First-principles data

La5NiPb3 (P63/mcm) was studied in DFT (r2SCAN) (remark: the magnetic order is undecided), where its net spin moment equals 0.08 μB/atom.

Within r2SCAN+rVV10, rhombohedral Pd3Te8 (R-3, rhombohedral) is found to have a formation enthalpy of -0.25 eV per atom.

Within hybrid DFT (HSE06), tetragonal Ba3CoO5 (I4/mcm, tetragonal) is found to have a calculated smallest direct band-gap energy Eg,dir of 1.91 eV and a calculated fundamental gap including spin–orbit effects of 1.88 eV.

Within ensemble Monte Carlo (on r2SCAN's valleys corrected by HSE06), Hg2ZnS3 (Cmc21) is found to have an electron velocity roll-off from the peak field Ep to 2E_p of 31 %, a peak electron drift velocity of 2.03 10⁷ cm/s, an electric field to reach 90% of the maximum electron drift velocity of 28 kV/cm, a μe along the field (Monte Carlo) of 790 cm² V⁻¹ s⁻¹, a field Ep at the maximum of the electron velocity-field characteristic of 37 kV/cm and an average electron energy at 100 kV/cm of 1.201 eV.

Within r2SCAN+rVV10, the (11-23) rhombohedral Mg4ZnS5 surface (R3m, rhombohedral) (remark: may be polar) is found to have a surface energy per unit area of 0.90 J m⁻².

BiScO3 (C2/c) was studied in hybrid DFT (HSE06), where its volume equals 13.8 A^3/atom. As measured, BiScO3 (C2) has a volume of 13.73 Å³/atom (diffraction).

Within r2SCAN+U+V, crednerite (CuMnO2) (element: Mn) is found to have a mean r2SCAN linear-response U of 7.00 eV and a mean extended Hubbard parameter V for metal–ligand pairs (r2SCAN, linear response) of 1.19 eV.

Within r2SCAN+rVV10, cubic SnSb3 (Im-3m, cubic) is found to have a volume of 28.7 A^3/atom.

Y3ZnS2 (Cmcm) was studied in DFT (r2SCAN), where its crystal density equals 5.00 g/cc, its E_hull (compound itself excluded from the hull) equals 10 meV atom⁻¹, its cohesive energy per atom equals 4.93 eV per atom and its electronic density of states at the Fermi level N(EF) equals 0.54 per eV per atom.

Within spin-polarised G₀W₀@r2SCAN (with PBEsol+U's spin-orbit coupling added), monoclinic Mn5O8 (C2/m, monoclinic) (start: r²SCAN) is found to have a QP gap Eg (G0W0/r2SCAN, with spin-orbit interaction) of 1.68 eV, a CBM exchange splitting Δex (G₀W₀/r²SCAN + SOC) of 0.00 eV and an energy of the lowest unoccupied d level above the conduction band minimum (G0W0 on r2SCAN, with SOC) of 0.00 eV.

triclinic Sc4In2O9 (P-1, triclinic) (gap: G0W0) was studied in the Bethe-Salpeter equation (on r2SCAN's bands, from G0W0's gap), where its calculated lowest dipole-allowed excitonic transition energy (using the G_0W_0 gap) equals 5.21 eV.

Within hybrid DFT (HSE06), chalcopyrite CuGaS2 (I-42d, tetragonal) is found to have a volume of 18.9 A^3/atom. Experiment gives it a volume of 18.75 Å³/atom (diffraction).